- HfZrMoAu (P4mm, #99): SevenNet-0 (machine-learned potential) (remark: doubtful: it relaxed to a cell whose proportions differ from the given one's by over 8%) B_0 162 GPa
- ordered Mg0.75Zn0.25Se (Cm, #8): r²SCAN+D3(BJ) ΔE_f -1.29 eV/atom
- ZrNb2 (Cmcm, #63): GGA-PBEsol density of states within about 0.2 eV of the Fermi energy 1.397 states/eV per atom, shear modulus (VRH average) 17.79 GPa, aggregate Young's modulus Y (VRH) 51.15 GPa, Poisson's ratio (Voigt–Reuss–Hill average) 0.438, polycrystalline longitudinal sound velocity 4.455 km/s, transverse wave speed c_T in a polycrystalline solid 1.482 km/s
- Mg3Zr (P4/mmm, #123): LDA ΔE_f 0.01 eV/atom
- RhP (P63/mmc): PBEsol+DMFT largest persistent d-electron local moment in the paramagnet 0.058 μB, maximum equal-time d-shell moment 1.188 μB, quasiparticle mass enhancement 1/Z 1.061
- Ga2SeTe2 (Imm2, #44), under 2 GPa pressure: HISS theoretical energy gap 2.09 eV [measured: Ga2SeTe2 (defect zincblende, vacancies without long-range order, F-43m) at ambient pressure: band gap = 1.27 eV (optical transmission and reflectance)]
- In2WO6 (P-31m): GGA-PBEsol ΔE_f -1.80 eV/atom
- Cs2LiAlCl6 (Fm-3m, #225), +2.25% (111) biaxial strain: GGA-PBEsol softest optical mode frequency at q = 0 (negative if unstable) 52.04 cm-1